DFT results

Crystal  Space group  Case  experiment  Method  Remark  Result
In2Ga2NAs3  Cm  -  -  GFN1-xTB (tight binding)  -  volume 21.7 Å3/atom
Ir2ZnGe  P4/mmm  -  -  r2SCAN meta-GGA  -  density of states N(E) averaged over approximately EF ± 0.2 eV 0.371 states/eV per atom; orientationally averaged unscreened plasma frequency 4.940 eV; basal-plane Drude plasma energy ħω_p 5.161 eV; bare c-axis plasma frequency ωp,c 4.466 eV; bulk resistivity × MFP, directional mean 17.72 10⁻¹⁶ Ω m²; in-plane ρλ product 15.60 10⁻¹⁶ Ω m²
TiSi2C3  P3m1  fixed TaSi2C3 cell  -  DFT (PBEsol)  -  lowest Γ-point phonon frequency excluding acoustic modes (imaginary reported as negative) 130.7 cm^-1
ZrVS3Te  P3m1  -  -  DFT-LDA  -  density of states N(E) averaged over approximately EF ± 0.2 eV 0.612 states/eV per atom; spin polarisation of the electronic states near the Fermi level 21.14 %; largest local spin magnetic moment μ_spin 0.972 Bohr magnetons
Al5PAs3Sb  R3m  -  -  DFT (PBEsol)  -  lowest Γ-point phonon frequency excluding acoustic modes (imaginary reported as negative) 43.07 cm^-1
TaVSn  Imma  -  -  DFT (PBEsol)  -  longitudinal wave speed cL in a polycrystal 4.882 km s⁻¹; polycrystalline transverse sound velocity 2.533 km s⁻¹; Debye temperature from elastic wave velocities 327.8 K
CdHgZn2Te4  P-42m  -  -  MACE-MPA-0+D3(BJ) (machine-learned potential)  -  bulk elastic modulus 46 GPa
B3 BeSe  -  under biaxial strain of +3% in the (001) plane, other dimensions fixed  unstrained BeSe (zincblende, F-43m): smallest direct gap = 5.5 eV (direct gap at zone centre)  DD-r²SCANH  -  calculated minimum vertical band gap 5.385 eV
Ca3STe2  P-3m1  -  -  optB88-vdW  -  calculated E_gap 1.57 eV
ordered K0.5Na0.5CuSe  P-3m1  -1% (0001) biaxial strain  -  r²SCANh  -  calculated E_gap 1.21 eV
L12 FePd3  -  under biaxial strain of +4.5% in the (110) plane, other dimensions fixed  -  r2SCAN meta-GGA  -  lowest Γ-point phonon frequency excluding acoustic modes (imaginary reported as negative) 85.09 cm^-1
Sc2Te3  C2/c  at a pressure of 6 GPa  -  DFT (PBEsol)  without LO-TO splitting  highest optical phonon frequency at Γ 275 cm^-1
Mn2NiPt9  P-3m1  under biaxial strain of +2.4% in the (0001) plane, other dimensions fixed  -  DFT (PBEsol)  -  density of states N(E) averaged over approximately EF ± 0.4 eV 1.131 states/eV per atom; spin polarisation of the electronic states near the Fermi level -2.28 %; largest local spin magnetic moment μ_spin 3.829 Bohr magnetons; strain energy Es 28.00 meV atom⁻¹; ⟨σ∥⟩ (tension positive) 12.08 GPa
Ag2CdSnS2Se2  Fmm2  -  -  r²SCANh  -  calculated E_gap 0.88 eV
IrGe2  Fm-3m  fixed IrSn2 cell  -  WC  -  density of states N(E) averaged over approximately EF ± 0.2 eV 0.505 states/eV per atom; average electron speed at the Fermi level 6.264 10⁵ m/s
ZrS2  Pca21  -  ZrS2 (1T trigonal (phase I), P-3m1): highest zone-centre phonon = 332.7 cm⁻¹ (powder, Raman scattering)  r2SCAN meta-GGA  without LO-TO splitting  highest optical phonon frequency at Γ 375 cm^-1
CoPt5  P4/mmm  -  -  MACE-MPA-0 (machine-learned potential)  -  volume 15.0 Å3/atom
ScAu4Zn3  P4/mmm  -  -  r2SCAN meta-GGA  -  calculated density 12.89 g/cm³; nearest-neighbor distance averaged over all atoms 2.760 Å; a-axis lattice constant 4.515 Å; lattice parameter c 6.504 Å; avg. NN distance at the Sc site (8 neighbors) 2.829 Å
GaAsO4  I-4  -  -  r2SCAN meta-GGA  -  hole effective mass (harmonic mean over directions) 3.524 m_e
ordered YSc0.5In0.5N2  Cmmm  -  -  DFT (PBEsol)  -  electron effective mass m* 0.25 m_e
CaYIr4  F-43m  under biaxial strain of +3% in the (001) plane, other dimensions fixed  -  r2SCAN meta-GGA  -  density of states N(E) averaged over approximately EF ± 0.2 eV 0.889 states/eV per atom; strain energy Es 39.91 meV atom⁻¹; ⟨σ∥⟩ (tension positive) 11.11 GPa
SrPbCdO2ICl  Cm  -  -  MS-B86bl  -  calculated E_gap 3.06 eV
Sr2Ca4GeO8  I4/mmm  -  -  DFT (PBEsol)  -  longitudinal wave speed cL in a polycrystal 6.897 km s⁻¹; polycrystalline transverse sound velocity 3.999 km s⁻¹; Debye temperature from elastic wave velocities 539.3 K
ordered In0.375Ga0.625P0.25As0.75  R3m  -  -  r²SCAN+rVV10  -  ΔHf -0.37 eV/atom